First-principles data

Ca₂SbO₃(OH)₃ in P31m
functional: r²SCAN
magnetic moment: 0.00 μB per atom

Lu₂OBrCl₅ in Cm
functional: r2SCAN+D4
mean atomic volume: 27.2 Å3/atom

CaTe3 in Im-3m, wavelength: 633, thickness: 10
functional: PBEsol, for the best-conducting or the mean polarisation
lowest plasmon energy ħω_p (highest-conductivity or averaged polarization): 2.87 eV

CuCrS2 in R3m
functional: r²SCAN
E_form: -0.77 eV per atom

Li2ZrS3 in Immm
functional: r²SCAN
remark: without LO-TO splitting
highest-frequency Γ mode without LO–TO splitting: 325 cm⁻¹

thorium nitride iodide in P4/nmm
functional: r2SCAN+D4
calculated difference between the minimum direct gap and the fundamental band gap of the freestanding monolayer: 0.08 eV
ionisation energy of a free-standing layer: 6.19 eV
vacuum level offset ΔE_vac between the two sides of an isolated layer: 0.00 eV
calculated bulk-to-monolayer band-gap widening: 0.05 eV
2D magnetization M_2D of a freestanding layer: 0 μB per nm²

LiAs in P21/c
functional: r²SCAN
ρ: 3.76 g/cm^3
decomposition energy (negative if stable): -7 meV per atom
cohesive energy: 2.80 eV per atom
observed: density = 3.77 g/cm³ (monoclinic, X-ray)

strontium platinum phosphide (SrPt₃P) in P4/nmm
functional: phonons alone in r2SCAN, at 300 K
electron λ_mfp(300 K): 2.5 nm

Cs2CrCl6 in Fm-3m
functional: r2SCAN+U
remark: the magnetic order is undecided
largest local moment: 2.06 μ_B
net magnetization: 0.09 T
magnetic energy difference ΔE = E_other − E_FM (lowest-energy other order): 1 meV per magnetic atom

vanadium(II) oxide in P6₃/mmc
functional: r²SCAN
E_form: -2.22 eV per atom
observed: VO (NaCl type, Fm-3m): formation enthalpy = -431.79 kJ/mol (298.15 K, combustion calorimetry)

ThOS in P4/nmm
functional: r2SCAN, averaged at 300 K
avg. m_h*: 0.86 m_e

antimony sulphoiodide in Pnma
functional: HSE06+D3
mean atomic volume: 27.8 Å3/atom
observed: volume = 29.73 Å³/atom (diffraction)